Simulation summary

Experiment gives Si0.5Ge0.5 (diamond-type random alloy, Fd-3m) a highest zone-centre phonon of 490 cm⁻¹ (film, 300 K, Raman scattering). We ran GFN1-xTB (tight binding) on wurtzite Si0.5Ge0.5 (P63mc) (uniaxial strain ε = -1.5% along [11-20]) (remark: without LO-TO splitting) and found that its ω_max(Γ) is 340 cm⁻¹.

We ran MACE-MPA-0 (machine-learned potential) on cubic ScZn2SbO6 (Fm-3m) (remark: without LO-TO splitting) and found that its ω_max(Γ) is 877 cm⁻¹.

When a 2D slab of WTe2 (uniaxial strain of +1.6% in the sheet plane, transverse to the shortest primitive vector) is calculated with PBE (remark: without LO-TO splitting), the ω_max(Γ) is 235 cm⁻¹.

We ran PBEsol on a 2D slab of GeBi2Te4 (remark: without LO-TO splitting) and found that its ω_max(Γ) is 159 cm⁻¹.

We ran LDA on rhombohedral Cu2AsBr (R3m) (remark: without LO-TO splitting) and found that its ω_max(Γ) is 290 cm⁻¹.

When K2TaSbO6 (Fm-3m) is calculated with PBEsol (remark: without LO-TO splitting), the ω_max(Γ) is 876 cm⁻¹.

When a 2D slab of MoSSe is calculated with GFN1-xTB (tight binding) (remark: without LO-TO splitting), the ω_max(Γ) is 374 cm⁻¹.

Experiment gives NaCl (Fm-3m) a highest zone-centre phonon of 164 cm⁻¹ (film, far-infrared transmission). We ran PBE on hexagonal NaCl (P63/mmc) (remark: without LO-TO splitting) and found that its ω_max(Γ) is 182 cm⁻¹.

When a 2D slab of CdO (constrained to the SnO lattice) is calculated with LDA (remark: without LO-TO splitting), the ω_max(Γ) is 392 cm⁻¹.

In experiments on SiO2 (rutile (stishovite), P42/mnm), the highest zone-centre phonon is 967 cm⁻¹ (Raman scattering). We ran PBEsol on fluorite-type SiO2 (Fm-3m) (remark: without LO-TO splitting) and found that its ω_max(Γ) is 611 cm⁻¹.

When delta-WN (under biaxial strain of +1% in the (0001) plane) is calculated with PBEsol (remark: without LO-TO splitting), the ω_max(Γ) is 480 cm⁻¹.

We ran PET-OMAD-S (machine-learned potential) on CdHgSTe (Pmm2) (remark: without LO-TO splitting) and found that its ω_max(Γ) is 238 cm⁻¹.

We ran MACE-MPA-0 (machine-learned potential) on monoclinic GeSi13 (Cm) (remark: without LO-TO splitting) and found that its ω_max(Γ) is 418 cm⁻¹.

We ran LDA on hexagonal AuI (P63mc) (remark: without LO-TO splitting) and found that its ω_max(Γ) is 137 cm⁻¹.

When tetragonal InBP2 (P-4m2) (under biaxial strain of +1% in the (001) plane) is calculated with PBE+D4 (remark: without LO-TO splitting), the ω_max(Γ) is 635 cm⁻¹.

In experiments on unstrained In2S3 (tetragonal defect spinel, I41/amd), the highest zone-centre phonon is 367 cm⁻¹ (Raman scattering). When In2S3 (R-3m) (-1.5% biaxial strain in the (0001) plane) is calculated with r2SCAN+rVV10 (remark: without LO-TO splitting), the ω_max(Γ) is 307 cm⁻¹.

When trigonal Hf3Mo3C2N4 (P-3m1) is calculated with PBEsol (remark: without LO-TO splitting), the ω_max(Γ) is 639 cm⁻¹.

When rock salt HfC is calculated with PBE (remark: without LO-TO splitting), the ω_max(Γ) is 427 cm⁻¹.

We ran PBE on Mg7ZnO8 (P2/m) (+3% biaxial strain in the (010) plane, other dimensions held) (remark: without LO-TO splitting) and found that its ω_max(Γ) is 604 cm⁻¹.

We ran SevenNet-l3i5 (machine-learned potential) on cubic ordered RuGe0.5Si0.5 (Fm-3m) (remark: without LO-TO splitting) and found that its ω_max(Γ) is 243 cm⁻¹.

Experiment gives C (diamond, Fd-3m) a highest zone-centre phonon of 1332 cm⁻¹ (single crystal, Raman). We ran PBEsol on 4H-C (remark: without LO-TO splitting) and found that its ω_max(Γ) is 1316 cm⁻¹.

We ran r2SCAN on a 2D slab of SnMgO2 (remark: without LO-TO splitting) and found that its ω_max(Γ) is 638 cm⁻¹.

We ran PET-OMat-S (machine-learned potential) on cubic CuCd (Fd-3m) (remark: without LO-TO splitting) and found that its ω_max(Γ) is 157 cm⁻¹.

We ran MACE-MPA-0+D3(BJ) (machine-learned potential) on a 2D slab of Sb2Te3 (in-plane strain: +1.5%, biaxial) (remark: without LO-TO splitting) and found that its ω_max(Γ) is 176 cm⁻¹.